{"compound": "Cu2Al3", "space_group": "P-3m1", "method": "r2SCAN", "lattice parameter a [Å]": 4.100, "c-axis lattice parameter [Å]": 4.994, "expt.": "a = 4.106, c = 5.094 Å (powder)"}
{"compound": "monoclinic RuTa11", "space_group": "C2/m, no. 12", "system": "point defect V_Ta^0 (site 4 of 5), 24-atom supercell", "method": "mBEEF", "near-Fermi-level density of states (DOS, window half-width ≈ 0.4 eV) [states/eV per atom]": 1.081}
{"compound": "cubic V4GeSe8", "space_group": "F-43m, no. 216", "method": "LDA", "remark": "doubtful: the result may owe much to the strain of another method's geometry", "near-Fermi-level density of states (DOS, window half-width ≈ 0.4 eV) [states/eV per atom]": 0.644, "spin polarisation near the Fermi level [%]": 31.37, "largest local spin magnetic moment μ_spin [Bohr magnetons]": 1.881}
{"compound": "triclinic LiCN4H2O", "space_group": "P-1, no. 2", "system": "sheet, thickness 1 layer", "method": "rVV10", "cleaving energy [J/m²]": 0.7}
{"compound": "monoclinic AlSrSiN3", "space_group": "P2_1, no. 4", "system": "point defect V_Si^0, 48-atom supercell", "method": "GAM", "remark": "doubtful: the moment doesn't fit the electron count, so bands are partly filled on this k-mesh", "M_tot per cell [Bohr magnetons]": 3.892, "largest local spin magnetic moment μ_spin [Bohr magnetons]": 0.644}
{"compound": "tetragonal NbTe4", "space_group": "P4/mcc, no. 124", "system": "(100) surface plane, slab thickness = 19.5 Å", "method": "BEEF-vdW", "WF [eV]": 4.9}
{"compound": "cubic AlLu3N", "space_group": "Pm-3m, no. 221", "method": "MGGAC", "near-Fermi-level density of states (DOS, window half-width ≈ 0.4 eV) [states/eV per atom]": 0.361}
{"compound": "tetragonal Ir5Y2P2", "space_group": "P4/mmm, no. 123", "system": "point defect P_i^0, 36-atom supercell", "method": "HLE17", "near-Fermi-level density of states (DOS, window half-width ≈ 0.4 eV) [states/eV per atom]": 0.377}
{"compound": "tetragonal TaCs3O4", "space_group": "I-42m, no. 121", "method": "TM", "remark": "doubtful: it includes the strain energy of another functional's geometry", "formation enthalpy [eV per atom]": -2.2}
{"compound": "orthorhombic SnBa2Ge", "space_group": "Amm2, no. 38", "method": "PBEsol", "volume [Å3/atom]": 35}
{"compound": "tetragonal Al3V2", "space_group": "P4/m, no. 83", "system": "point defect In_Al (next to 6 Al and 6 V), 1/18 substitution", "method": "PBEsol", "near-Fermi-level density of states (DOS, window half-width ≈ 0.4 eV) [states/eV per atom]": 0.730}
{"compound": "monoclinic MoW3S7Se", "space_group": "Pm, no. 6", "system": "point defect W_i^0, 24-atom supercell", "method": "rVV10", "remark": "doubtful: the cells may differ in a second way, such as a distortion that only some of them made, so their differences needn't come from the stated change", "theoretical occupied-unoccupied gap [eV]": 0.000}
{"compound": "orthorhombic NaP", "space_group": "P2_12_12_1, no. 19", "method": "MACE-MPA-0 (machine-learned potential)", "volume [Å3/atom]": 21, "expt.": "volume = 21.60 Å³/atom (diffraction)"}
{"compound": "tetragonal Pt2FeTa", "space_group": "I4/mmm, no. 139", "method": "r2SCAN", "volume [Å3/atom]": 15}
{"compound": "Fe4IrCoSi2", "space_group": "P-4m2", "system": "Sn substituting for Si, 1 in 8", "method": "SevenNet-l3i5 (machine-learned potential)", "substitutional energy [eV]": 2.0}
{"compound": "monoclinic W5Ta3C3N5", "space_group": "Pm, no. 6", "system": "point defect V_N^0 (site 4 of 5), 32-atom cell, chemical potentials of the pure elements", "method": "PBEsol", "E_form [eV]": 0.6}